First-principles data

[LDA] hexagonal Xe (#194), 3 GPa: V/N = 40.0 Å^3/atom
[r²SCAN] tetragonal VNb₅Sn₂ (#115), -0.8% (100) biaxial strain: V/N = 18.1 Å^3/atom
[PBEsol] tetragonal ordered Sn₀.₅Si₆.₅Pb (#111), -2.4% (001) biaxial strain: V/N = 22.1 Å^3/atom
[PBEsol] tetragonal Mn₂IrCo₂PdGa₂ (#115), 4 GPa: net magnetization = 1.13 μB/atom
[PET-OMat-S (machine-learned potential)] Sc2CrAu9 (P4/mmm): lowest q = 0 optical phonon frequency ν_opt (minus sign if imaginary) = 32.07 1/cm
[r²SCAN] TiNbV2N4 (P4/mmm), on the lattice of ZrNbV2N4: net magnetization = 0.47 μB/atom
[WC] hexagonal Pt₅Cu (#187): theoretical E_gap = 0.00 eV
[PET-MAD-S 1.6 (machine-learned potential)] Au2Pb3 (P63/mmc), +1% biaxial strain in the (0001) plane, other dimensions held: total energy per atom referenced to zero strain = 1.967 meV per atom, mean in-plane stress σ∥ (positive = tensile) = 1.137 GPa
[PBEsol] monoclinic Fe₂RuNi₂Cu (#5), collinear up-up-down state: density of states within about 0.4 eV of the Fermi energy = 1.153 states/eV per atom, spin polarization ratio near the Fermi energy = -1.50 %, maximum site-projected spin moment = 2.286 Bohr magnetons, energy relative to the FM-initialized state = 48.93 meV per Fe atom
[GFN1-xTB (tight binding)] L12 Ni₃Si, sheared by +3.6% between the [110] and [001] axes: total energy per atom referenced to zero strain = 1.030 meV per atom, shear stress = 0.664 GPa
[r²SCAN] triclinic NaSO₄ (#2): V/N = 12.6 Å^3/atom [experimental value: volume 12.66 Å³/atom (150 K, diffraction)]
[PBEsol] monoclinic In₂Al₂BP₅ (#8), +1.2% (010) biaxial strain: V/N = 20.4 Å^3/atom
[PBEsol] rhombohedral Li₇TaO₆ (#146), +1% equibiaxial strain in (10-10), other strain components zero (remark: doubtful): conduction-band effective mass = 2.30 m_0
[HISS] MgPd5Sn (P4/mmm): density of states within about 0.2 eV of the Fermi energy = 0.334 states/eV per atom
[SG4] trigonal ScInS₂ (#164): density of states within about 0.2 eV of the Fermi energy = 0.089 states/eV per atom, Voigt–Reuss–Hill shear modulus = 22.98 GPa, E_VRH = 60.23 GPa, elastic constant C11 = 91.61 GPa, elastic constant C12 = 29.66 GPa, elastic constant C13 = 30.53 GPa
[PET-OMat-S (machine-learned potential)] tetragonal FePdNi₆ (#123): elastic constant C44 = 122.8 GPa, Hill-averaged Poisson ratio = 0.300, isotropic aggregate VP = 5.663 km/s, transverse elastic wave velocity in the polycrystal = 3.026 km/s, θD from elastic constants = 445.7 K
[SCAN+rVV10] rhombohedral In₂Ga₃Al₂Sb₇ (#160) (remark: doubtful: it includes the strain energy of another functional's geometry): enthalpy of formation = -0.13 eV per atom
[PBEsol] Au3Cu (Pm-3m), +2% biaxial strain in the (110) plane, other dimensions held: theoretical E_gap = 0.00 eV [experimental value: unstrained Au3Cu (ordered L1_2, Pm-3m): band gap 0 eV (metallic, no gap)]
[PBEsol] CsCl-type CoSi, collinear AFM, moments changing sign from one (111) plane to the next: V/N = 10.5 Å^3/atom
[r2SCAN+D3(BJ)] hexagonal NbTe₂ (#194), -1% (0001) biaxial strain (remark: doubtful): (0001) out-of-plane strain = 1.377 %
[PET-OMat-S (machine-learned potential)] tetragonal La₅TlSe₄ (#87): enthalpy of formation = -1.66 eV per atom
[PBEsol+D3(BJ)] rock-salt NaF (Fm-3m), +0.8% biaxial strain in the (001) plane: directional harmonic mean hole mass ⟨1/mh*⟩⁻¹ = 2.298 m_0, total energy per atom referenced to zero strain = 0.326 meV per atom, mean in-plane stress σ∥ (positive = tensile) = 1.074 GPa
[BEEF-vdW] orthorhombic ordered SnZnTe₀.₇₅Se₁.₂₅ (#35), Cmm2 ordering, 58% unlike pairs: density of states within about 0.4 eV of the Fermi energy = 0.132 states/eV per atom
[PBEsol] cubic Li₂CdSi (#216): lowest q = 0 optical phonon frequency ν_opt (minus sign if imaginary) = 203.1 1/cm